First-principles data

| Formula | Space group | Functional | Average volume per atom [Å^3/atom] | experimental value |
|---|---|---|---|---|
| LaTiNbO₆ | Pc, No. 7 | DFT-r2SCAN | 12.7 | - |
| BaCaCu₂P₂ | P3̄m1, No. 164 | DFT-r2SCAN | 20.7 | - |
| CaHf₂Se₄ | P2/m, No. 10 | r2SCAN+rVV10 | 23.9 | - |
| TiTe | P4/nmm, No. 129 | r2SCAN+rVV10 | 22.6 | TiTe (P63/mmc): volume 20.34 Å³/atom (diffraction) |